Computed values

crystal & symmetry & system & measured & functional & result \\
\hline
tetragonal thallium aluminum selenide TlAlSe2 & I4/mcm & - & - & HSE06 & calculated band gap 1.05 eV \\
orthorhombic lead platinum oxide PbPtO2 & Imma & - & - & r2SCAN & optical permittivity ε_opt 9.61; lowest optical phonon frequency at Γ 64 cm⁻¹; highest zone-centre phonon wavenumber with the longitudinal-optical (LO) correction 596 cm⁻¹; mean wavenumber of the polar vibrational modes 100 cm⁻¹ \\
rhombohedral potassium indium sulfide KInS2 & R-3m & temperature: 300 & - & Boltzmann equation in PET-MAD (on a structure that the potential relaxed and DFT didn't) & direction-averaged lattice thermal conductivity at 300 K from the phonon BTE with a machine-learning interatomic potential 2.90 W/m·K; κph at 300 K along the most thermally conductive direction, from the BTE using a machine learning potential (MLP) 3.20 W/m·K; min. principal κL (300 K, BTE, MLIP) 2.20 W/m·K; ratio of κL along the most conductive direction to that along the least conductive at 300 K (Boltzmann transport, ML interatomic potential) 1.44; directionally averaged lattice thermal conductivity κL of the isotopically pure crystal at 300 K from the phonon BTE with an ML potential 2.90 W/m·K; average phonon linewidth-to-frequency ratio at 300 K from the Boltzmann transport equation with a machine-learned interatomic potential 3.7 % \\
chalcopyrite AgGaS2 & I-42d & temperature: 300 & - & Boltzmann equation in PET-MAD, on a structure that the potential relaxed and DFT didn't & κC/(κP + κC) at 300 K (phonon BTE, ML potential) 13 %; MLIP-BTE ratio of four-phonon to total scattering for heat-conducting modes at T = 300 K 27 %; mean free path above which phonons carry half of the heat at 300 K (Boltzmann transport, machine-learned potential) 12.5 nm \\
tetragonal intermetallic Sc2TcAg2 & I4/mmm & - & - & r2SCAN & ρ 7.44 g/cm3; decomposition energy ΔEd (compound minus competing phases) 29 meV atom⁻¹ \\
cubic intermetallic Li2CaRh & Fm-3m & - & - & r2SCAN & minimum plasma energy over polarizations 4.52 eV; solar absorptivity of a planar surface 37 %; localized surface plasmon resonance quality factor −ε1/ε2 at 633 nm 0.00; spectral reflectance at 633 nm 53 %; T_vis (daylight, 10 nm thick film) 17 %; polarization contrast in reflectance at 633 nm 0 points \\
tetragonal strontium copper scandium oxide Sr2CuScO4 & P4/mmm & - & - & r2SCAN & ρ 4.52 g/cm3; cohesive energy 5.63 eV/atom \\
orthorhombic Al3AsSe2S & Amm2 & - & - & r²SCAN+rVV10 & calculated Kane energy EP of the lowest direct interband transition 0.11 eV \\
tetragonal SiO2 & I-42d & - & SiO2 (P3221): volume = 12.58 Å³/atom (298 K, diffraction) & r2SCAN & atomic volume 14.9 Å3/atom \\
trigonal scandium zirconium aluminum boride ScZrAlB2 & P3m1 & - & - & r2SCAN & ρ 4.26 g/cm3; cohesive energy 5.83 eV/atom; total density of states (TDOS) at EF 0.712 per eV per atom \\
rhombohedral copper magnesium sulfide Cu3MgS8 & R-3 & - & - & r2SCAN & formation energy per atom -0.39 eV/atom \\
monoclinic KNbSeBr4 & C2 & - & - & HSE06 & calculated band gap 2.41 eV \\